Computed values

- GaInN2 (P3m1), under uniaxial strain of -3% in the [0001] direction: evGW@r2SCAN calculated band gap 1.61 eV; vs experimental value: In0.5Ga0.5N (alloy, wurtzite, P63mc): band gap 1.75 eV (film, 295 K, optical absorption)
- CdHg2MgSSe3 (Pm): PBEsol calculated band gap 0.25 eV
- AgBr3Sn (P1): HSE06 calculated band gap 3.14 eV
- BaO6PV (P312), fixed BaVAsO6 cell: evGW0@PBEsol calculated band gap 3.62 eV
- CGe8Si (Imm2): PBEsol calculated band gap 0.00 eV
- SrGa2Po4 (I422): HSE06 calculated band gap 0.30 eV
- Gd3Pd2Rh4In3 (Imm2): r2SCAN calculated band gap 0.00 eV
- CuSe2Tl (P-4m2), fixed CuInSe2 cell: LAK calculated band gap 0.00 eV